PtSi (space group Pmmn) by PBEsol -> density of states within about 0.4 eV of the Fermi energy 0.268 states/eV per atom
Ti3Si3CN5 (space group P3m1) by PBEsol -> density of states within about 0.4 eV of the Fermi energy 0.270 states/eV per atom
hexagonal Ga2AlN2Sb (space group P63mc, hexagonal) by rSCAN (remark: doubtful) -> density of states within about 0.4 eV of the Fermi energy 0.181 states/eV per atom
monoclinic TlCuSnTe3 (space group P21/m, monoclinic) by SOGGA -> density of states within about 0.4 eV of the Fermi energy 0.297 states/eV per atom
tetragonal SrCaCo8Sn4 (space group I422, tetragonal) by PBEsol -> density of states within about 0.4 eV of the Fermi energy 1.188 states/eV per atom, spin polarization ratio near the Fermi energy -47.28 %, maximum local spin moment 1.176 μB
orthorhombic NbPdSi (space group Pnma, orthorhombic), (001) plane strained biaxially by +2% by HSE06 -> density of states within about 0.4 eV of the Fermi energy 0.409 states/eV per atom, total energy per atom referenced to zero strain 11.62 meV/atom, avg. in-plane stress (+ = tension) 6.323 GPa
tetragonal tricobalt boride (Co3B) (space group I-42m, tetragonal) by r2SCAN -> density of states within about 0.4 eV of the Fermi energy 0.737 states/eV per atom, spin polarization ratio near the Fermi energy -52.77 %, maximum local spin moment 1.719 μB [experiment: Co3B (Pnma): ordered moment = 1.116 μB (for Co, saturation magnetization)]
orthorhombic CaVS3 (space group Pnma, orthorhombic) by r2SCAN+rVV10 -> density of states within about 0.4 eV of the Fermi energy 0.448 states/eV per atom, spin polarization ratio near the Fermi energy 96.17 %, maximum local spin moment 1.318 μB
Mo3AlC2 (space group P63/mmc), on the lattice of Mo3GaC2 by vdW-DF2 -> density of states within about 0.4 eV of the Fermi energy 0.735 states/eV per atom
tetragonal VCrFe4Pt18 (space group I4/mmm, tetragonal), (001) plane strained biaxially by -0.8% by PBEsol (remark: not the ground state) -> density of states within about 0.4 eV of the Fermi energy 1.105 states/eV per atom, spin polarization ratio near the Fermi energy -13.48 %, maximum local spin moment 3.324 μB, total energy per atom referenced to zero strain 2.087 meV/atom, avg. in-plane stress (+ = tension) -2.908 GPa
trigonal Hf2NbTe6 (space group P-31m, trigonal), ordering with P-31m symmetry, 33% of pairs unlike by r2SCAN+D3(BJ) -> density of states within about 0.4 eV of the Fermi energy 0.411 states/eV per atom, energy per atom referenced to the P-31m-ordered phase with 67% unlike pairs -7.582 meV/atom
tetragonal RhCo3Ni2Ga6 (space group I4/mmm, tetragonal), biaxially strained by +3% in the (110) plane, cell otherwise fixed by HSE06 -> density of states within about 0.4 eV of the Fermi energy 0.243 states/eV per atom, spin polarization ratio near the Fermi energy -2.17 %, maximum local spin moment 1.679 μB
trigonal Ge8SiC7 (space group P3m1, trigonal), biaxially strained by +1.6% in the (0001) plane, cell otherwise fixed by LDA -> density of states within about 0.4 eV of the Fermi energy 0.240 states/eV per atom
orthorhombic TiNbCo2Cu (space group Ama2, orthorhombic) by HSE06 -> density of states within about 0.4 eV of the Fermi energy 0.526 states/eV per atom
cubic CoCuAl4O8 (space group F-43m, cubic) by LDA -> density of states within about 0.4 eV of the Fermi energy 0.617 states/eV per atom, spin polarization ratio near the Fermi energy -33.19 %, maximum local spin moment 2.512 μB
filled skutterudite LaRu4Sb12 by r2SCAN -> density of states within about 0.4 eV of the Fermi energy 0.502 states/eV per atom
orthorhombic La2GaAl2Sn (space group Ama2, orthorhombic) by PBEsol -> density of states within about 0.4 eV of the Fermi energy 0.461 states/eV per atom, energy per atom referenced to the P-6m2-ordered phase with 25% unlike pairs -24.20 meV/atom
orthorhombic HfZr2Pt4Ge4 (space group Immm, orthorhombic), 6 GPa by HSE06 (remark: doubtful: the average over energy may be far from the value at the Fermi level itself, and can even change the other way) -> density of states within about 0.4 eV of the Fermi energy 0.211 states/eV per atom
orthorhombic RuIrO4 (space group Pmn21, orthorhombic), biaxially strained by +2.4% in the (001) plane, cell otherwise fixed by PBEsol -> density of states within about 0.4 eV of the Fermi energy 0.556 states/eV per atom, total energy per atom referenced to zero strain 23.71 meV/atom, avg. in-plane stress (+ = tension) 14.85 GPa
hexagonal La3VSb5 (space group P63/mcm, hexagonal) by r2SCAN (remark: doubtful) -> density of states within about 0.4 eV of the Fermi energy 0.471 states/eV per atom
monoclinic Sc4GeSe3 (space group P2/c, monoclinic), (001) plane strained biaxially by -2% by PBEsol -> density of states within about 0.4 eV of the Fermi energy 0.397 states/eV per atom, total energy per atom referenced to zero strain 7.035 meV/atom, avg. in-plane stress (+ = tension) -2.782 GPa
monoclinic CrTa4NbC6 (space group P2/m, monoclinic) by MS1 -> density of states within about 0.4 eV of the Fermi energy 0.294 states/eV per atom, spin polarization ratio near the Fermi energy -0.89 %, maximum local spin moment 2.473 μB
trigonal NbSn4S8Se2 (space group P3m1, trigonal) by rev-vdW-DF2 -> density of states within about 0.4 eV of the Fermi energy 0.180 states/eV per atom
Co6NiTa2V2 (space group P3m1) by r2SCAN -> density of states within about 0.4 eV of the Fermi energy 0.868 states/eV per atom